Within r²SCAN, LaMgAl4 (space group P6/mmm) is found to have a volume of 21 Å^3/atom.

Within r2SCAN+rVV10, trigonal Br6 Mg1 Rb1 Tl1 (space group P312) is found to have a computed smallest direct gap of 2.06 eV and a bandgap calculated with spin–orbit coupling (SOC) of 1.92 eV.

tetragonal P1 Pd1 S4 Tl1 (space group I4/mcm) was studied in r2SCAN+rVV10, where its S 3p PDOS per atom integrated over occupied states equals 4.5 and its occupied S 3p band centre relative to the VBM equals -3.28 eV.

cubic Hf1 Mg2 Pt1 (space group F-43m) was studied in r²SCAN, where its computed direct band gap with SOC equals 0.61 eV.

Within r2SCAN+rVV10, tetragonal H4 I5 U1 (space group I4) is found to have a volume of 35 Å^3/atom.

monoclinic B1 Rh4 Si1 (space group C2/c) was studied in r²SCAN, where its Rh 4d PDOS per atom integrated over occupied states equals 8.3, its occupied Rh 4d band centre relative to EF equals -2.80 eV, its Si 3p PDOS per atom integrated over occupied states equals 2.6, its occupied Si 3p band centre relative to EF equals -4.46 eV, its B 2p PDOS per atom integrated over occupied states equals 2.3 and its occupied B 2p band centre relative to EF equals -4.33 eV.

Within r²SCAN, tetragonal Li5 O4 Tl1 (space group P42/nmc) is found to have a volume of 10 Å^3/atom. In the lab, Li5 O4 Tl1 (P42/nmc) shows a volume of 10.34 Å³/atom (diffraction).

triclinic Pt7 Rh4 Ta1 (space group P-1) was studied in r²SCAN, where its DOS at EF with SOC equals 1.20 per eV per atom and its atomization energy per atom with SOC equals 5.65 eV per atom.

Within r²SCAN, orthorhombic Cr5 Ge1 V6 (space group Immm) is found to have a V 3d PDOS per atom integrated over occupied states of 3.9, an occupied V 3d band centre relative to EF of -1.66 eV, a Cr 3d PDOS per atom integrated over occupied states of 5.2, an occupied Cr 3d band centre relative to EF of -1.66 eV, a Ge 4s PDOS per atom integrated over occupied states of 1.3 and an occupied Ge 4s band centre relative to EF of -9.71 eV.

rhombohedral Ca4 Ga2 Zn1 (space group R-3m) was studied in r²SCAN, where its unscreened Drude plasma frequency ħω_p equals 2.62 eV, its minimum unscreened plasma energy over polarizations equals 2.53 eV, its energy of the lowest-lying plasmon equals 10.93 eV, its −ε1/ε2 at 633 nm equals 0.17, its solar absorptivity of the opaque material equals 43 % and its luminous transmittance of a 10 nm thick film equals 34 %.

Within r²SCAN, orthorhombic Al1 La6 Zn5 (space group Cmmm) is found to have an ε″ (interband, 0.5 eV) of 32, an ε″ (interband, 0.75 eV) of 23, an ε″ (interband, 1 eV) of 32, an ε″ (interband, 1.25 eV) of 38, an ε″ (interband, 1.5 eV) of 31 and an ε″ (interband, 2 eV) of 21.

Within r²SCAN, hexagonal Sc1 Zn6 Zr1 (space group P-6m2) is found to have an elastic constant C11 of 126 GPa, an elastic constant C12 of 106 GPa, an elastic constant C13 of 60.4 GPa, an elastic constant C33 of 198 GPa and an elastic constant C44 of 47.1 GPa.

orthorhombic Ba2 Ga1 In1 (space group Amm2) was studied in r²SCAN, where its absolute value of eQV_zz/h at the gallium nucleus equals 19.4 MHz and its position of the highest-frequency peak in the gallium NQR spectrum equals 9.72 MHz.

monoclinic K1 Na3 Te6 Th2 (space group C2/m) was studied in r2SCAN+rVV10, where its mean Bader effective charge QB of K equals 0.77 e, its mean Bader effective charge QB of Na equals 0.86 e, its mean Bader effective charge QB of Th equals 2.05 e and its mean Bader effective charge QB of Te equals -1.24 e.

monoclinic Ba5 Cd2 O2 Sb4 (space group C2/m) was studied in r2SCAN+rVV10, where its Ba 5p PDOS per atom integrated over occupied states equals 5.9, its occupied Ba 5p band centre relative to the VBM equals -13.29 eV, its Cd 4d PDOS per atom integrated over occupied states equals 10, its occupied Cd 4d band centre relative to the VBM equals -9.25 eV, its Sb 5s PDOS per atom integrated over occupied states equals 1.8 and its occupied Sb 5s band centre relative to the VBM equals -8.99 eV.

Within r²SCAN, hexagonal In1 Ni1 Pr1 (space group P-62m) (remark: metallic, and in good metals electrons carry most of the heat) is found to have a K/μ of 3.17, a longitudinal wave speed cL of 3.81 km s⁻¹, a sound velocity vT (shear mode) of 1.80 km s⁻¹, a vm of 2.02 km s⁻¹, a Debye temp. of 216 K and a minimum phonon thermal conductivity of 0.53 W/m·K.